DFT results

N substituting for O (next to 1 Sc and 2 V) in Sc2V3O8 (space group C2/m) (1 in 16) was studied in GGA-PBEsol, where its DOS within ~0.4 eV of EF equals 0.445 states/eV per atom, its spin polarization around the Fermi energy equals 58.06 %, its total magnetization of the cell equals 8.713 μB and its maximum site-projected spin moment equals 1.329 μB.
Within r²SCAN50, Be substituting for Ge in orthorhombic MgGeN2 (space group Pna21) (1 in 8) is found to have a theoretical HOMO-LUMO gap of 3.777 eV, a total magnetization of the cell of 2 μB and a maximum site-projected spin moment of 0.532 μB.
Experimentally, CdS (F-43m) has a volume of 24.81 Å³/atom (diffraction). rhombohedral cadmium sulfide (space group R3m) was studied in GGA-PBEsol, where its atomic volume equals 24.7 Å3/atom.
Within HSE06, a (11-20)-oriented surface of rhombohedral Ca4MgTe5 (space group R-3m) (6.6 Å film) is found to have an average nearest-neighbor distance ⟨dNN⟩ of 3.049 Å, a geometric slab thickness excluding atomic radii of 4.661 Å and a smallest interatomic separation of 2.848 Å.
The (100) surface of AgAl8 (space group I4/mmm) (12.8 Å film) was studied in r²SCAN, where its vacuum work function equals 4.22 eV.
Within r²SCAN, a neutral vacant Mo site (Va_Mo) in tetragonal VNbMo2O10 (space group P4mm) (28-atom cell) is found to have an avg. 1NN radial relaxation around the defect (+ outward, − inward) of 0.170 Å and a largest displacement magnitude among host-lattice atoms of 0.335 Å.
An Al-on-Zn substitution (Al_Zn) in cubic PbZn3S4 (space group P-43m) (1 in 12) was studied in r²SCAN, where its ΔE_sub equals 0.61 eV.
Ge substituting for P in PNF2 (space group Cmc21) (1 in 8) was studied in optB88-vdW, where its total magnetization of the cell equals 0.998 μB and its maximum site-projected spin moment equals 0.647 μB.
Within HSE06, a (010)-oriented surface of orthorhombic Hg3Zn2SeTe4 (space group Imm2) (6.6 Å film) is found to have an ionisation energy of 5.37 eV.
Within HSEsol, a (10-11)-oriented surface of trigonal Li2TeF6 (space group P-31m) (9.6 Å film) is found to have an ionisation energy of 8.10 eV.
Within BEEF-vdW, a (110)-oriented surface of tetragonal Ag7Cu3 (space group P4/mmm) (8.1 Å film) is found to have a DOS within ~0.2 eV of EF of 0.312 states/eV per atom.
Within GGA-PBEsol, the neutral Se self-interstitial (Se_i) in orthorhombic ordered CdS0.25Se0.75 (space group Amm2) (32-atom cell, from the pure elements) is found to have a defect formation enthalpy ΔHf of 1.44 eV.
A C-on-N substitution (C_N) (site 2 of 7) in rhombohedral Cr2Ti3Hf2N7 (space group R3m) (14.3% C) was studied in r²SCAN, where its DOS within ~0.4 eV of EF equals 0.289 states/eV per atom, its spin polarization around the Fermi energy equals -8.58 %, its total magnetization of the cell equals 4.857 μB and its maximum site-projected spin moment equals 2.583 μB.
Within GGA-PBEsol, a neutral vacant Ba site (Va_Ba) (12-fold site) in tetragonal Ba3Nb2S7 (space group I4/mmm) (24-atom cell) (remark: doubtful: the average over energy may be far from the value at the Fermi level itself, and can even change the other way) is found to have a DOS within ~0.4 eV of EF of 0.254 states/eV per atom.
Cd3ZnHgSeTe4 (space group Pm) was studied in HSE06 (remark: doubtful: it includes the strain energy of another functional's geometry), where its energy relative to the composition-weighted average of Cd3Hg2SeTe4 and Cd3Zn2SeTe4 in their R3m forms equals -1.112 meV atom⁻¹.
A P-on-Se substitution (P_Se) (site 2 of 2) in orthorhombic selenium dioxide (space group Pmc21) (1 in 8) was studied in TASK, where its total magnetization of the cell equals 0.998 μB and its maximum site-projected spin moment equals 0.311 μB.
Within r²SCAN, a thin film exposing the (0001) face of nickel selenide (about 8 Å thick, with Te for the outermost Se) is found to have a vacuum work function of 4.19 eV.
Within r²SCAN, a neutral vacant Ag site (Va_Ag) (next to 9 Ag and 3 In) in rhombohedral Au2Ag2In (space group R3m) (35-atom cell) is found to have an avg. 1NN radial relaxation around the defect (+ outward, − inward) of -0.036 Å and a largest displacement magnitude among host-lattice atoms of 0.116 Å.
A neutral In vacancy (site 1 of 2) in Sc3In2AlN6 (space group Pmm2) (48-atom cell) was studied in LC-ωPBE (remark: doubtful: the moment doesn't fit the electron count, so bands are partly filled on this k-mesh), where its theoretical maximum gap around the Fermi energy equals 2.095 eV, its theoretical HOMO-LUMO gap equals 0.000 eV, its total magnetization of the cell equals 1.75 μB and its maximum site-projected spin moment equals 0.685 μB.
A neutral vacant N site (Va_N) (site 4 of 6) in monoclinic K2CdN12 (space group C2/m) (45-atom cell) was studied in WC, where its total magnetization of the cell equals 1 μB and its maximum site-projected spin moment equals 0.337 μB.
Co substituting for Al (site 2 of 2) in Al4Zr2C5 (space group C2/m) (1 in 12) was studied in r²SCAN, where its cell parameter a equals 5.797 Å, its b-axis lattice constant equals 3.347 Å, its length of lattice vector c equals 13.70 Å, its ⟨dNN⟩ (dopant site, 4-fold coordination) equals 2.050 Å and its relative change in volume per atom equals -0.533 %.
A neutral Sn vacancy in Ag5InSn (space group P4/mmm) (28-atom cell) was studied in GGA-PBEsol (remark: doubtful), where its DOS within ~0.4 eV of EF equals 0.355 states/eV per atom.
Within HSE06, monoclinic Co2Ni2Ru3 (space group Cm) is found to have a total magnetic moment per atom of 1.09 Bohr magnetons per atom.
tetragonal Nb2IrRh (space group P4/mmm) was studied in r²SCAN+SOC, where its DOS within ~0.4 eV of EF equals 0.802 states/eV per atom.